When rhombohedral ordered Sn$_{1.5}$Ge$_{1.5}$As$_{4}$ (R3) is calculated with PBE, the mass per unit volume is 5.332 g/cm^3, the average nearest-neighbor distance is 2.546 angstrom, the lattice constant a is 12.70 angstrom, the length of lattice vector c is 7.854 angstrom and the average As-site bond length (3 nearest neighbors) is 2.598 angstrom.
We ran PBEsol on CoPdSi (P-62m) (spins alternating (0001) planes) and found that its mass per unit volume is 8.768 g/cm^3 and its average nearest-neighbor distance is 2.324 angstrom.
We ran LDA on orthorhombic InSbTe$_{3}$ (Amm2) and found that its mass per unit volume is 6.512 g/cm^3, its average nearest-neighbor distance is 2.837 angstrom, its lattice constant a is 7.672 angstrom, its b lattice parameter is 11.35 angstrom, its length of lattice vector c is 7.255 angstrom and its average In-site bond length (6 nearest neighbors) is 3.079 angstrom.
We ran PBEsol on cubic Ba$_{2}$O$_{6}$SnTi (Fm$\bar{3}$m) and found that its mass per unit volume is 6.673 g/cm^3, its average nearest-neighbor distance is 2.166 angstrom, its lattice constant a is 8.117 angstrom and its average Sn-site bond length (6 nearest neighbors) is 2.082 angstrom.
When GaAlN2 (P3m1) (P3m1 order with 38% unlike pairs) is calculated with PBEsol, the mass per unit volume is 4.742 g/cm^3, the average nearest-neighbor distance is 1.910 angstrom, the lattice constant a is 3.146 angstrom and the length of lattice vector c is 20.37 angstrom.
When wurtzite indium phosphide (P6$_{3}$mc) is calculated with PBE, the mass per unit volume is 4.581 g/cm^3, the average nearest-neighbor distance is 2.577 angstrom, the lattice constant a is 4.206 angstrom, the length of lattice vector c is 6.901 angstrom and the average In-site bond length (4 nearest neighbors) is 2.580 angstrom. Measurements on InP (P63mc) find a = 4.142, c = 6.801 Å (nanostructure, X-ray diffraction). Measurements on InP (cubic, F-43m) find a density of 4.79 g/cm³.
We ran PBE on orthorhombic Ag$_{2}$S$_{4}$SrZr (Cmm2) and found that its mass per unit volume is 4.795 g/cm^3, its average nearest-neighbor distance is 2.583 angstrom, its lattice constant a is 9.097 angstrom, its b lattice parameter is 9.478 angstrom, its length of lattice vector c is 4.200 angstrom and its avg. 1NN shell distance (S site) is 2.643 angstrom.
We ran PBEsol on tetragonal PbCl$_{2}$ (lead chloride) (P4$_{2}$/mnm) and found that its mass per unit volume is 4.707 g/cm^3, its average nearest-neighbor distance is 2.865 angstrom, its lattice constant a is 6.700 angstrom, its length of lattice vector c is 4.372 angstrom and its average Cl-site bond length (3 nearest neighbors) is 2.874 angstrom. When PbCl2 (Pnma) is measured, the density is 5.85 g/cm³ (293 K).
When hexagonal FeNi (P$\bar{6}$m2) is calculated with PBEsol, the mass per unit volume is 8.836 g/cm^3, the average nearest-neighbor distance is 2.475 angstrom, the lattice constant a is 2.475 angstrom, the length of lattice vector c is 4.058 angstrom and the average Ni-site bond length (12 nearest neighbors) is 2.478 angstrom. As measured, FeNi (tetrataenite, P4/mmm) has a density of 8.275 g/cm³ (calculated from cell).
We ran PBEsol on rhombohedral LiS$_{2}$Sb (R$\bar{3}$m) and found that its mass per unit volume is 4.047 g/cm^3, its average nearest-neighbor distance is 2.688 angstrom, its lattice constant a is 3.848 angstrom, its length of lattice vector c is 18.51 angstrom and its average S-site bond length (6 nearest neighbors) is 2.705 angstrom.
We ran PBEsol on Zr3N4 (Fd-3m) and found that its mass per unit volume is 5.836 g/cm^3, its average nearest-neighbor distance is 2.124 angstrom, its lattice constant a is 9.088 angstrom and its avg. 1NN shell distance (Zr site) is 2.175 angstrom. When Zr3N4 (phase not stated) is measured, the density is 5.9 g/cm³.
When tetragonal K$_{2}$Si$_{2}$O$_{5}$ (potassium disilicate) (I4$_{1}$/a) is calculated with PBEsol, the mass per unit volume is 2.418 g/cm^3, the average nearest-neighbor distance is 1.825 angstrom, the lattice constant a is 12.38 angstrom, the length of lattice vector c is 7.689 angstrom and the average K-site bond length (3 nearest neighbors) is 2.688 angstrom. When K2Si2O5 (phase not stated) is measured, the density is 2.5 g/cm³.
We ran PBE+D3(BJ) on InVTe4 (P-6m2) (spins alternating (0001) planes) and found that its mass per unit volume is 7.085 g/cm^3 and its average nearest-neighbor distance is 2.870 angstrom.
When Ru2FeSn (Fm-3m) (+2.4% biaxial strain in the (001) plane) is calculated with PBEsol, the mass per unit volume is 10.52 g/cm^3, the average nearest-neighbor distance is 2.684 angstrom, the shortest bond length from Ru to its first coordination sphere is 2.684 angstrom, the distance from Ru to its farthest first-shell neighbor is 2.684 angstrom and the out-of-plane strain normal to (001) is -2.430 %.
We ran r2SCAN on tetragonal ordered Mg$_{0.5}$Hg$_{0.25}$Zn$_{0.25}$O (P4/mmm) and found that its mass per unit volume is 7.011 g/cm^3, its average nearest-neighbor distance is 2.233 angstrom, its lattice constant a is 4.480 angstrom, its length of lattice vector c is 4.466 angstrom and its average Hg-site bond length (6 nearest neighbors) is 2.238 angstrom.
We ran PBE on orthorhombic Nb$_{2}$S$_{8}$TaV (Cmmm) and found that its mass per unit volume is 4.678 g/cm^3, its average nearest-neighbor distance is 2.396 angstrom, its lattice constant a is 8.424 angstrom, its b lattice parameter is 8.439 angstrom, its length of lattice vector c is 6.734 angstrom and its average S-site bond length (3 nearest neighbors) is 2.437 angstrom.
We ran PBE on orthorhombic Si$_{4}$V$_{3}$Zr (Pmm2) and found that its mass per unit volume is 5.144 g/cm^3, its average nearest-neighbor distance is 2.532 angstrom, its lattice constant a is 3.441 angstrom, its b lattice parameter is 7.567 angstrom, its length of lattice vector c is 4.418 angstrom and its avg. 1NN shell distance (V site) is 2.714 angstrom.
We ran PBE on cubic lead titanate (Pm$\bar{3}$m) and found that its mass per unit volume is 8.063 g/cm^3, its average nearest-neighbor distance is 2.148 angstrom, its lattice constant a is 3.967 angstrom and its average Ti-site bond length (6 nearest neighbors) is 1.983 angstrom. Experiment gives it a = 3.961 Å (cubic perovskite). Experiment gives PbTiO3 (tetragonal, P4mm) a density of 7.94 g/cm³ (calculated from crystal structure).
When hexagonal ReSeTe (P6$_{3}$mc) is calculated with PBE+D3(BJ), the mass per unit volume is 10.27 g/cm^3, the average nearest-neighbor distance is 2.583 angstrom, the lattice constant a is 3.321 angstrom, the length of lattice vector c is 13.29 angstrom and the average Re-site bond length (6 nearest neighbors) is 2.625 angstrom.
We ran PBEsol on tetragonal Al$_{4}$Ce (I4/mmm) and found that its mass per unit volume is 4.151 g/cm^3, its average nearest-neighbor distance is 2.689 angstrom, its lattice constant a is 4.189 angstrom, its length of lattice vector c is 11.31 angstrom and its average Ce-site bond length (16 nearest neighbors) is 3.366 angstrom. In the lab, Al4Ce (I4/mmm) shows a density of 4.253 g/cm³ (tetragonal, X-ray density) and a = 4.37 Å (body-centred tetragonal).
We ran PBE on Al3N2As (P3m1) and found that its mass per unit volume is 3.656 g/cm^3, its average nearest-neighbor distance is 1.997 angstrom, its lattice constant a is 3.321 angstrom, its length of lattice vector c is 8.745 angstrom and its average As-site bond length (4 nearest neighbors) is 2.386 angstrom.
We ran PBE+D3(BJ) on trigonal HfMoS$_{8}$W$_{2}$ (P3m1) and found that its mass per unit volume is 6.813 g/cm^3, its average nearest-neighbor distance is 2.440 angstrom, its lattice constant a is 3.236 angstrom, its length of lattice vector c is 24.15 angstrom and its average Hf-site bond length (6 nearest neighbors) is 2.491 angstrom.
When PbCaSn2O6 (P4/mmm) is calculated with PBEsol, the mass per unit volume is 7.311 g/cm^3, the average nearest-neighbor distance is 2.179 angstrom, the lattice constant a is 4.040 angstrom, the length of lattice vector c is 8.082 angstrom and the average Pb-site bond length (12 nearest neighbors) is 2.891 angstrom.
When monoclinic N$_{6}$Sc$_{5}$Y (C2/m) is calculated with r2SCAN, the mass per unit volume is 4.577 g/cm^3, the average nearest-neighbor distance is 2.233 angstrom, the lattice constant a is 14.12 angstrom, the b lattice parameter is 3.239 angstrom, the length of lattice vector c is 6.484 angstrom and the conventional unit-cell parameter β is 103.3 °.
We ran PBE+D3(BJ) on trigonal SSe$_{7}$VW$_{3}$ (P3m1) and found that its mass per unit volume is 8.482 g/cm^3, its average nearest-neighbor distance is 2.500 angstrom, its lattice constant a is 3.265 angstrom, its length of lattice vector c is 25.18 angstrom and its average V-site bond length (6 nearest neighbors) is 2.473 angstrom.
We ran PBE on trigonal AsIn$_{3}$Sb$_{2}$ (P3m1) and found that its mass per unit volume is 5.365 g/cm^3, its average nearest-neighbor distance is 2.774 angstrom, its lattice constant a is 4.590 angstrom, its length of lattice vector c is 11.24 angstrom and its average In-site bond length (4 nearest neighbors) is 2.812 angstrom.
When Mg4ZnSe5 (I4/m) is calculated with PBE, the mass per unit volume is 4.496 g/cm^3, the average nearest-neighbor distance is 2.717 angstrom, the lattice constant a is 8.667 angstrom, the length of lattice vector c is 5.481 angstrom and the average Se-site bond length (6 nearest neighbors) is 2.741 angstrom.
We ran PBE on cubic CoFe$_{3}$ (Pm$\bar{3}$m) and found that its mass per unit volume is 7.988 g/cm^3, its average nearest-neighbor distance is 2.553 angstrom, its lattice constant a is 3.611 angstrom and its average Co-site bond length (12 nearest neighbors) is 2.553 angstrom.
We ran r2SCAN on rhombohedral Al$_{2}$B$_{2}$S$_{7}$Sr (R32) and found that its mass per unit volume is 2.005 g/cm^3, its average nearest-neighbor distance is 1.992 angstrom, its lattice constant a is 6.003 angstrom, its length of lattice vector c is 30.86 angstrom and its avg. 1NN shell distance (S site) is 1.894 angstrom.
When tetragonal AlTaO$_{4}$ (aluminum tantalate) (P$\bar{4}$m2) is calculated with PBE, the mass per unit volume is 7.494 g/cm^3, the average nearest-neighbor distance is 1.913 angstrom, the lattice constant a is 3.405 angstrom, the length of lattice vector c is 5.199 angstrom and the average Al-site bond length (4 nearest neighbors) is 1.915 angstrom. In experiments on AlTaO4 (alumotantite, Pbcn), the density is 7.47 g/cm³.
We ran PBEsol on rhombohedral Hf$_{2}$N$_{5}$V$_{3}$ (R$\bar{3}$m) and found that its mass per unit volume is 10.01 g/cm^3, its average nearest-neighbor distance is 2.115 angstrom, its lattice constant a is 3.031 angstrom, its length of lattice vector c is 36.29 angstrom and its average V-site bond length (6 nearest neighbors) is 2.079 angstrom.
When cubic cesium lead bromide (Pm$\bar{3}$m) is calculated with r2SCAN, the mass per unit volume is 4.584 g/cm^3, the average nearest-neighbor distance is 3.218 angstrom, the lattice constant a is 5.944 angstrom and the average Br-site bond length (2 nearest neighbors) is 2.972 angstrom. As measured, it has a = 5.874 Å (perovskite, high-temperature form). As measured, CsPbBr3 (orthorhombic, Pnma) has a density of 4.87 g/cm³ (300 K).